Calculated properties

Compound & Symmetry & Case & Functional & Remark & Result & measured \\
\hline
tetragonal Ta$_3$Cr & P4/mmm & (110) slab, 6.7 Å thin film & HSE & doubtful: it includes the strain energy of another functional's geometry & specific surface energy 2.91 J m-2 & - \\
monoclinic Ga$_6$Te$_2$Se$_3$S & Cm & 2D form, 2 layers thick & rev-vdW-DF2 & - & directionally averaged hole effective mass (harmonic mean) 0.506 m_e & - \\
Hg7BiO8 & Cm & far pair & r2SCAN+D3(BJ) & - & a 13.59 Å; b lattice parameter 10.70 Å; cell length c 9.510 Å; minimum distance between the two bismuth atoms 4.628 Å & - \\
orthorhombic BaTa$_6$O$_{16}$ & Amm2 & substitutional P impurity at the O site (P$_\text{O}$) (site 10 of 10), 6.25% P doping & GGA-PBEsol & - & total spin magnetic moment of the cell 1 μB; largest local magnetic moment (spin contribution) 0.489 μB & - \\
monoclinic Na$_5$PuO$_6$ & C2/m & neutral O vacancy (V$_\text{O}$) (site 1 of 2), calculated in a cell of 36 atoms & GGA-PBEsol & - & maximum change in position of a host atom 0.324 Å & - \\
Ga2AlTe4 & I-42m & - & r2SCAN-L & doubtful: it relaxed to a cell whose proportions differ from the given one's by over 8% & E$_f$ -0.36 eV per atom & - \\
MgAl2O4 spinel & Fd-3m & Pt substituting for Mg, 1 in 8 & GGA-PBEsol & - & total spin magnetic moment of the cell 2 μB; largest local magnetic moment (spin contribution) 1.053 μB & - \\
triclinic Y$_4$AlGa$_3$O$_{12}$ & P$\bar{1}$ & - & GGA-PBEsol & - & electron band mass 0.49 m_e & - \\
rhombohedral La$_2$CoMnO$_6$ & - & (11$\bar{2}$0) slab, 5.5 Å thin film & r²SCAN & - & specific surface energy 1.08 J m-2 & - \\
orthorhombic Cs$_2$Pt$_3$Te$_4$ & Fmmm & (110) slab, 6.0 Å thin film & SOGGA & doubtful: it includes the strain energy of another functional's geometry & specific surface energy 0.64 J m-2 & - \\
orthorhombic Ga$_5$P$_3$As$_2$ & Imm2 & (100) slab, 5.9 Å thin film & r²SCAN & - & specific surface energy 0.88 J m-2 & - \\
Zn2In2S5 & R3m & sheet, 1 layer & PET-OMAD-S+D3(BJ) (machine-learned potential) & - & E$_f$ -0.62 eV per atom & - \\
monoclinic Ga$_4$Se$_3$S & Cm & 2D form, 2 layers thick & r2SCAN+D3(BJ) & - & calculated lowest direct bandgap 2.136 eV & - \\
AlB2-type HfB$_2$ & - & neutral B vacancy (V$_\text{B}$), hafnium-rich, 24 atoms/cell & r²SCAN & - & formation energy E$_f$ 2.13 eV & - \\
orthorhombic FeB & Cmcm & substitutional Li impurity at the Fe site (Li$_\text{Fe}$), substitution level 1/12 & r²SCAN & - & energy of substitution 0.65 eV & - \\
hexagonal ScTe & P6$_3$/mmc & (11$\bar{2}$0) slab, 6.1 Å thin film & HISS & - & work function φ 3.23 eV & - \\
tetragonal WIr$_2$In & P4/mmm & - & SOGGA & - & density of states N(E) averaged over approximately E$_F$ ± 0.4 eV 0.468 states/eV per atom & - \\
triclinic LaFeAl$_{11}$ & P$\bar{1}$ & neutral Al self-interstitial (Al$_\text{i}$), relative to the pure elements, supercell of 26 atoms & rSCAN & doubtful: it includes the strain energy of another functional's geometry & formation energy E$_f$ 2.46 eV & - \\
hexagonal KSe & P$\bar{6}$2m & neutral K self-interstitial (K$_\text{i}$), potassium-rich, 36 atoms/cell & r2SCAN+D3(BJ)-ATM & doubtful: it includes the strain energy of another functional's geometry & formation energy E$_f$ -0.67 eV & - \\
tetragonal HfWO$_4$ & I4$_1$md & - & r2SCAN+D3(BJ)-ATM & - & volume 11.8 Å³ per atom & - \\
hexagonal LaNiIn & P$\bar{6}$2m & (10$\bar{1}$0) slab, 6.4 Å thin film & GGA-PBEsol & - & specific surface energy 1.19 J m-2 & - \\
tetragonal CaPt$_3$P & I4mm & (100) slab, 4.0 Å thin film & GGA-PBEsol & - & work function φ 3.89 eV & - \\
orthorhombic KAu$_3$Sn$_3$ & Pmmn & - & r²SCAN & - & volume 24.3 Å³ per atom & volume 23.64 Å³/atom (293 K, diffraction) \\
monoclinic Zn$_3$Ta$_2$O$_8$ & C2/c & - & HSE & - & E$_f$ -2.32 eV per atom & - \\